First-principles data

compound & space group & system & method & remark & result & observed \\
\hline
MgZnSe2 & P3m1 & neutral Zn vacancy (site 2 of 3), 36-atom cell, from the pure elements & PBEsol+D3(BJ) & doubtful: it includes the strain energy of another functional's geometry & formation enthalpy 3.5 eV & - \\
ScPd5Si & P4/mmm & neutral Sc vacancy, 28-atom cell, from the pure elements & r2SCAN+SOC & doubtful: it includes the strain energy of another functional's geometry & formation enthalpy 5.1 eV & - \\
Ca$_2$CuZn$_4$Ge$_3$ (calcium copper zinc germanide) & P-4m2 & neutral vacant Ge site (4-fold site), 30 atoms per supercell & DFT (PBEsol) & - & electronic density of states near the Fermi level (within about 0.4 eV) 0.338 states/eV per atom & - \\
Ca$_2$AlSi (calcium aluminum silicide) & Amm2 & (010) surface, film 19.9 angstroms in thickness & SG4 & - & work function φ 3.3 eV & - \\
Ba$_2$Ru$_7$O$_{18}$ (barium ruthenium oxide) & P-1 & - & mTASK & doubtful & electronic density of states near the Fermi level (within about 0.4 eV) 0.275 states/eV per atom; spin polarization near the Fermi level -13.56 %; maximum site-projected spin moment 1.745 μ_B & - \\
SrPd4Si2 & P42/mnm & neutral B interstitial, 28-atom cell, from the pure elements & MACE-MPA-0 (machine-learned potential) & - & formation enthalpy 0.9 eV & - \\
Co-Pt-Ni compound Co$_2$Pt$_2$Ni$_3$ & R-3m & - & r2SCAN+rVV10 & doubtful: it includes the strain energy of another functional's geometry & formation energy from the elements 0.0 eV/atom & - \\
Mg$_2$ZnN$_2$ (magnesium zinc nitride) & C2/m & neutral Cu at an interstitial site, 40 atoms per supercell & DFT-LDA & - & calculated gap between the highest occupied and lowest unoccupied levels 0.000 eV & - \\
ScAuZnIn & F-43m & Ga substituting for Zn, 1 in 8 & r2SCAN meta-GGA & - & ΔE$_{sub}$ 0.2 eV & - \\
Mg-Au-In compound MgAuIn & F-43m & (110) surface, film 11.4 angstroms in thickness & r2SCAN meta-GGA & - & specific surface energy 0.9 J m-2 & - \\
Mg-Zr compound Mg$_3$Zr$_4$ & - & (101) film, thickness ≈ 9 Å, indexed as {771} in the underlying cubic cell, In substituted for the outermost Mg & vdW-DF3-opt2 & - & electronic density of states near the Fermi level (within about 0.2 eV) 1.028 states/eV per atom & - \\
ZrTiN$_2$ (zirconium titanium nitride) & P-3m1 & (10-10) surface, film 9.0 angstroms in thickness & DFT (PBEsol) & - & specific surface energy 2.8 J m-2 & - \\
YPd$_2$Si (yttrium palladium silicide) & Pnma & (100) surface, film 3.6 angstroms in thickness & HSE06 hybrid DFT & - & work function φ 3.9 eV & - \\
FeCo$_2$AlC (iron cobalt aluminum carbide) & P2/m & Mo substituting for Fe, on 1 of 6 sublattice sites & DFT (PBEsol) & - & electronic density of states near the Fermi level (within about 0.4 eV) 0.844 states/eV per atom; spin polarization near the Fermi level -19.35 %; total spin moment m$_s$ of the cell 7.005 μ_B; maximum site-projected spin moment 0.534 μ_B & - \\
Cd5S2Se3 & I-4m2 & neutral Cd vacancy (next to 4 S), 30-atom cell, from the pure elements & PET-OMat-S (machine-learned potential) & - & formation enthalpy 3.8 eV & - \\
Ca2PdCuP2 & P-6m2 & Mg substituting for Ca, 1 in 18 & DFT (PBEsol) & - & electronic density of states near the Fermi level (within about 0.4 eV) 0.219 states/eV per atom & - \\
wurtz-stannite Cu$_2$CdSnS$_4$ & - & Zn substituting for Cd, on 1 of 4 sublattice sites & GW (G0W0 from r2SCAN) & doubtful & calculated maximum gap around the Fermi energy 0.373 eV & undoped Cu2CdSnS4 (I-42m): band gap = 1.37 eV \\
Zr2Si2TeSe & P4mm & S substituting for Se, 25% S & HSE06 hybrid DFT & doubtful: differences from other cells or methods may come from unequal k-meshes, smearings or other settings & electronic density of states near the Fermi level (within about 0.4 eV) 0.126 states/eV per atom & - \\
CaTi$_2$WO$_8$ (calcium titanium tungsten oxide) & C2/m & - & HSE06 hybrid DFT & - & calculated smallest valence-to-conduction band gap at the same k-point 3.722 eV & - \\
Co-Pt-Ni-Al compound Co$_2$Pt$_2$NiAl & P4mm & (110) surface, film 3.8 angstroms in thickness & r2SCAN meta-GGA & - & maximum site-projected spin moment 2.267 μ_B & - \\
Sc2S3 & Fddd & Sn substituting for Sc (site 2 of 2), 1 in 16 & HSE06 hybrid DFT & - & ΔE$_{sub}$ 5.2 eV & - \\
Sc-Ru-Pd compound Sc$_4$RuPd$_3$ & P4/mmm & - & r2SCAN meta-GGA & - & electronic density of states near the Fermi level (within about 0.2 eV) 0.514 states/eV per atom & - \\
t-LaVO$_4$ & - & H substituting for O, x_H = 12.5% & HSE06 hybrid DFT & - & calculated maximum gap around the Fermi energy 2.724 eV; calculated gap between the highest occupied and lowest unoccupied levels 2.724 eV; total spin moment m$_s$ of the cell 1 μ_B; maximum site-projected spin moment 0.751 μ_B & undoped LaVO4 (monoclinic monazite, P21/c): band gap = 3.4 eV (powder, 300 K, diffuse reflectance) \\
galena (PbS) & Fm-3m & - & r2SCAN meta-GGA & - & median of the optical transition energies 3.354 eV & - \\
MgB$_4$ (magnesium boride) & Pnma & (001) surface, film 3.7 angstroms in thickness & TPSS & - & work function φ 3.9 eV & - \\
Ba-Ir-Ni-Cu compound BaIrNiCu & R3m & - & HSE06 hybrid DFT & - & electronic density of states near the Fermi level (within about 0.2 eV) 0.277 states/eV per atom; ⟨v$_F$⟩ 5.598 10⁵ m/s & - \\
Ga4TeSe3 & Pmn21 & neutral Se vacancy (site 1 of 3), 32-atom cell, from the pure elements & TM & doubtful: it includes the strain energy of another functional's geometry & formation enthalpy 3.2 eV & - \\
Nb$_3$TiC$_2$Ge$_2$ & P3m1 & neutral Ti-on-Nb antisite defect (site 2 of 3), 32-atom supercell, referenced to the pure elements & r2SCAN meta-GGA & - & formation enthalpy -0.6 eV & - \\
ZnVAlO$_4$ (zinc vanadium aluminum oxide) & Imma & Mg substituting for vanadium, on 1 of 4 sublattice sites & DFT (PBEsol) & - & electronic density of states near the Fermi level (within about 0.4 eV) 0.305 states/eV per atom; spin polarization near the Fermi level 99.20 %; total spin moment m$_s$ of the cell 5 μ_B; maximum site-projected spin moment 1.439 μ_B & - \\
Ca4H3F5 & P-43m & - & TM & - & formation energy from the elements -2.7 eV/atom & - \\
HgZn3S4 & Pm & - & PBEsol+D3(BJ) & - & calculated maximum gap around the Fermi energy 1.262 eV; calculated gap between the highest occupied and lowest unoccupied levels 1.262 eV & - \\
Ba-Pt-Cu-Au compound BaPt$_2$CuAu$_2$ & Cccm & - & DFT (PBEsol) & - & formation energy from the elements -0.4 eV/atom & - \\